DFT results

With DFT (PBEsol), we obtain for VTaO4 (I-4m2, #119) (ε_biax = -1% in the (110) plane) a magnetization M of 0.32 Bohr magnetons per atom.
With DFT (PBEsol), we obtain for LaCo2As2 (I4/mmm) (-1.5% biaxial strain in the (001) plane) a magnetization M of 0.30 Bohr magnetons per atom. As measured, unstrained LaCo2As2 (I4/mmm) has a saturation moment per atom of 0.2 μB (single crystal, 2 K, magnetization against field).
With DFT (PBEsol), we obtain for Fe3Mn6GeSi2 (P-3m1, #164) a magnetization M of 0.54 Bohr magnetons per atom.
Calculations on Lu12Fe3In2 (I4/mmm, #139) with DFT (PBE) yield a magnetization M of 0.00 Bohr magnetons per atom.
Calculations on SbVP2Cl2 (P-6m2, #187) with DFT (LDA) yield a magnetization M of 0.00 Bohr magnetons per atom.
Calculations on HgMnTe2 (P-4m2, #115) (ε_biax = -1.5% in the (001) plane) with DFT (PBE) yield a magnetization M of 0.00 Bohr magnetons per atom.
Calculations on CuZnPb2O6 (R3, #146) with DFT (PBE) (remark: doubtful) yield a magnetization M of 0.11 Bohr magnetons per atom.
Calculations on cubic SrRuO3 (Pm-3m, #221) (external pressure of 5 GPa) with DFT (PBE) yield a magnetization M of 0.31 Bohr magnetons per atom. In the lab, SrRuO3 (Pnma) at ambient pressure shows a saturation moment per atom of 0.32 μB.
Calculations on Na6VWO8 (P2, #3) with hybrid DFT (HSE06) yield a magnetization M of 0.06 Bohr magnetons per atom.
Calculations on Mn2Fe2PbO8 (P21/c, #14) with DFT (r2SCAN) yield a magnetization M of 0.15 Bohr magnetons per atom.
With DFT (PBE), we obtain for Hf5Co4Ni (P4/mmm) (+3% biaxial strain in the (001) plane, other dimensions held) a magnetization M of 0.36 Bohr magnetons per atom.
With DFT (PBEsol), we obtain for HgMnSSe (R3m, #160) a magnetization M of 0.00 Bohr magnetons per atom.
Calculations on Mn2CoPt (P4/mmm, #123) (keeping the Mn2CoNi lattice) with DFT (r2SCAN) yield a magnetization M of 2.25 Bohr magnetons per atom.
Calculations on α-FeF3 with r²SCANh yield a magnetization M of 0.00 Bohr magnetons per atom.
Calculations on MnCl2 (P-3m1, #164) with HSEsol (remark: not the ground state) yield a magnetization M of 1.67 Bohr magnetons per atom.
Calculations on YMn2Ge2C (P4/mmm, #123) (+1.5% shear deformation between [100] and [001]) with DFT (PBE) yield a magnetization M of 0.23 Bohr magnetons per atom.
With DFT (PBE), we obtain for Hf3Ni20B6 (Fm-3m) a magnetization M of 0.00 Bohr magnetons per atom.
Calculations on TiNbO4 (P-4m2) with PW91 yield a magnetization M of 0.15 Bohr magnetons per atom.
With DFT (PBE), we obtain for CoGe (R-3m, #166) a magnetization M of 0.14 Bohr magnetons per atom.
With DFT (PBEsol), we obtain for Co2NiAg (P3m1, #156) (+1% strain along [0001], no Poisson relaxation) a magnetization M of 0.96 Bohr magnetons per atom.
Calculations on Mo3Fe3Sn2 (Amm2, #38) (-2.4% [001] uniaxial strain) with DFT (PBEsol) yield a magnetization M of 0.87 Bohr magnetons per atom.
With optB88-vdW, we obtain for ordered Ru2Si0.25Ge0.75 (P-6m2, #187) a magnetization M of 0.23 Bohr magnetons per atom.
Calculations on Ru2CoNi (P-6m2, #187) with DFT (PBEsol) yield a magnetization M of 0.19 Bohr magnetons per atom.
With PBE+D3(BJ), we obtain for FeSbS4 (P-6m2, #187) a magnetization M of 0.28 Bohr magnetons per atom.
With DFT (r2SCAN), we obtain for hcp Ni a magnetization M of 0.70 Bohr magnetons per atom. When Ni (Fm-3m) is measured, the saturation moment per atom is 0.6 μB (bulk value).
Calculations on L12 PtNi3 (Pm-3m) with DFT (PBEsol) yield a magnetization M of 0.59 Bohr magnetons per atom. Experiment gives PtNi3 (Pm-3m) a saturation moment per atom of 0.38 μB (Cu3Au type (L1_2), ordered, annealed, ordered; extrapolated to 0 K).
With SCAN, we obtain for CoPt2Ni (R-3m) a magnetization M of 0.81 Bohr magnetons per atom.
Calculations on MnBSbO5 (P3121, #152) with PBE+U yield a magnetization M of 0.21 Bohr magnetons per atom.
Calculations on GdFe6Tl6 (Immm, #71) with PBE+U yield a magnetization M of 0.53 Bohr magnetons per atom.
Calculations on CoFeB (Ima2, #46) with DFT (PBEsol) yield a magnetization M of 0.96 Bohr magnetons per atom.
With DFT (PBE), we obtain for SrTi3O6 (R32, #155) a magnetization M of 0.20 Bohr magnetons per atom.
Calculations on CoFe (I41/amd, #141) with DFT (PBEsol) yield a magnetization M of 1.99 Bohr magnetons per atom. Experimentally, CoFe (CuZn type, Pm-3m) has a saturation moment per atom of 2.35 μB (0 K, ordered state).